According to GGA-PBEsol, NaN3 (space group C2/m) has a static permittivity of 5.0. In the lab, NaN3 (R-3m) shows a static permittivity of 6.4.

According to r2SCAN+rVV10, MgNi4Sb (space group C2/m) (with the lattice vectors of Ni4ZnSb) has a density of states within about 0.2 eV of the Fermi level of 0.600 states/eV per atom.

At the HISS+SOC level, Ge5PbSi2 (space group Pmm2) shows a volume of 23.4 Å³/atom.

According to GGA-PBEsol, 2H-CuO2Y (P = 5 GPa) (remark: without LO-TO splitting) has a top optical phonon of 762 cm-1.

At the mBEEF level, stannite-type Cu2GeS4Zn shows a computed smallest direct gap of 0.900 eV. When it is measured, the band gap is 2.25 eV (stannite, 300 K, direct).

At the HSEsol level, BaIrSnO6 (space group P312) (remark: not the ground state) shows a largest spin moment on one atom of 1.372 μB.

According to HSE, MgSnF6 (space group R-3) has a volume of 14.6 Å³/atom.

According to PET-OMat-S (machine-learned potential), WV3Si3Ge (space group Pm) (remark: without LO-TO splitting) has a top optical phonon of 414 cm-1.

According to HSE03+SOC, AlGa2Zr (space group I-4m2) has a volume of 17.4 Å³/atom.

At the GGA-PBEsol level, Ga3Mg2Ni (space group Pmm2) shows a bulk modulus of 71 GPa.

At the DFT-LDA level, AuI2Rb3 (space group Immm) shows a computed smallest direct gap of 3.424 eV.

At the GGA-PBEsol level, AgPt8 (space group I4/mmm) shows a density of states within about 0.4 eV of the Fermi level of 1.399 states/eV per atom.

At the DFT-LDA level, Ba4O5Zn (space group I4) (remark: doubtful: it includes the strain energy of another functional's geometry) shows an energy of formation of -2.52 eV/atom.

At the RS-DDH level, hexagonal MoTe2 shows a computed smallest direct gap of 1.280 eV. When MoTe2 (P63/mmc) is measured, the smallest direct gap is 1.06 eV (spectroscopic ellipsometry).

At the HSE level, Sn2TiSiO6 (space group R3) (remark: doubtful: it includes the strain energy of another functional's geometry) shows an energy of formation of -2.27 eV/atom.

At the AM05 level, HfN4Zr3 (space group Pmm2) shows a volume of 11.6 Å³/atom.

According to HSE12s, Cr3V (space group Immm) has a density of states within about 0.2 eV of the Fermi level of 0.426 states/eV per atom and a mean Fermi velocity of 6.354 10⁵ m/s.

At the DFT-LDA level, GeOTi2 (space group R3m) shows a density of states within about 0.2 eV of the Fermi level of 0.619 states/eV per atom and a mean Fermi velocity of 2.668 10⁵ m/s.

According to r²SCAN, HfSiTa (space group Ima2) has a density of states within about 0.2 eV of the Fermi level of 0.498 states/eV per atom.

According to r²SCAN, Na2AgTlBr6 (space group R3) has a volume of 29.6 Å³/atom.

At the GGA-PBEsol level, Ge3Si2 (space group I4_1/amd) (remark: without LO-TO splitting) shows a top optical phonon of 466 cm-1.

According to RPA@r2SCAN, Hg2In2Sr (space group I4/mmm) has an energy of formation of -0.35 eV/atom.

According to HSE06+D3(BJ), BiSSbSe2 (space group P3m1) has a volume of 26.0 Å³/atom.

According to DFT-LDA, MoNbV4 (space group I-4m2) has a density of states within about 0.4 eV of the Fermi level of 0.907 states/eV per atom.

According to TM, AgBr2Na (space group R-3m) has a computed band gap of 2.41 eV.

At the HSE level, Co8W (space group I4/mmm) shows a density of states within about 0.2 eV of the Fermi level of 0.370 states/eV per atom, a spin polarisation near the Fermi level of 7.64 % and a largest spin moment on one atom of 2.148 μB.

According to DFT-LDA, Al2AsGa3Sb4 (space group R3m) (-0.8% uniaxial strain parallel to [0001]) has a density of states within about 0.2 eV of the Fermi level of 0.045 states/eV per atom.

According to r²SCAN, RhSr2Zn (space group Amm2) has a density of 5.037 g/cm³, a mean distance to the nearest neighbour of 2.822 Å, a lattice constant a of 4.369 Å, a lattice constant b of 4.522 Å, a lattice constant c of 11.46 Å and a mean distance from the Rh site to its 2 nearest neighbours of 2.491 Å.

According to DFT-LDA, Ca3GeO5 (space group P-43m) has an energy of formation of -2.91 eV/atom.

According to optPBE-vdW, YSc2InN4 (space group Pmm2) has a hole mass (harmonic mean over directions) of 0.413 m_e.

According to SevenNet-0 (machine-learned potential), Al3As5GaSc (space group Imm2) has an energy of formation of -0.55 eV/atom.

According to PET-OMat-S (machine-learned potential), Mn3Pt2 (space group P4/mmm) (remark: not the ground state) has a volume of 14.6 Å³/atom.